DFT results

Formula  Symmetry  Case  experimental value  Method  Volume per atom [Å3/atom]
Cu3VSe4  Imm2  -  -  r2SCAN  21
cubic SrTaO3  -  +1.5% biaxial strain in the (110) plane  -  PET-MAD-S 1.6 (machine-learned potential)  13
PbRuO3 (lead ruthenium oxide)  #62  at 2 GPa  -  PET-OMat-S (machine-learned potential)  12
Y-Cu-Pb compound YCuPb  #194  -  -  SevenNet-0 (machine-learned potential)  23
Pb4Ge7C5  Pm  -  -  PET-OMat-S (machine-learned potential)  20
face-centered cubic Ru  -  -1% biaxial strain in the (111) plane  unstrained Ru (P63/mmc): volume = 13.55 Å³/atom (diffraction)  rSCAN  13
ZrTeSe  #1  P1 order with 54% unlike pairs  -  PBEsol  23
Sr2Co3O5 (strontium cobalt oxide)  #71  -  -  PBEsol  12
Ir-Pt compound IrPt  #141  -  -  SevenNet-0 (machine-learned potential)  15
Ta4CoFe3  P4/mmm  -  -  HSE06  15
Ca-Ga-Sn compound CaGaSn4  #71  -  -  PBEsol  26
Mg4In3Ge (magnesium indium germanide)  #123  -  -  PET-OMat-S (machine-learned potential)  23
HfSnPtTe6 (hafnium tin platinum telluride)  #156  at 4.5 GPa  -  rev-vdW-DF2  27
ordered Ba2Cu2Te0.5S0.5Se2  #2  -  -  r2SCAN  26
V4N (vanadium nitride)  #221  -0.5% biaxial strain in the (110) plane  -  LDA  11
post-perovskite MgGeO3  Cmcm  -2% biaxial strain in the (100) plane  unstrained MgGeO3 (C2/c): volume = 10.88 Å³/atom (293 K, diffraction)  PBEsol  9
Nb-W compound NbW5  #12  -  -  PET-OMAD-S (machine-learned potential)  16
Pb7Si2C3  #156  -  -  PBEsol  23
ordered KTa0.5Nb0.5O3  #160  -  -  r2SCAN  13
GaSe2 (gallium selenide)  #1  +0.8% uniaxial strain along [100]  -  r2SCAN  26
Y3Ni3Mg2N2 (yttrium nickel magnesium nitride)  #166  -  -  r2SCAN  17
CI4  #36  -  -  optB88-vdW  35
TiP (titanium phosphide)  #225  -  -  MACE-MPA-0 (machine-learned potential)  15
Ca2Ta2O7  C2/m  -  Ca2Ta2O7 (Fd-3m): volume = 12.67 Å³/atom (diffraction)  SG4  16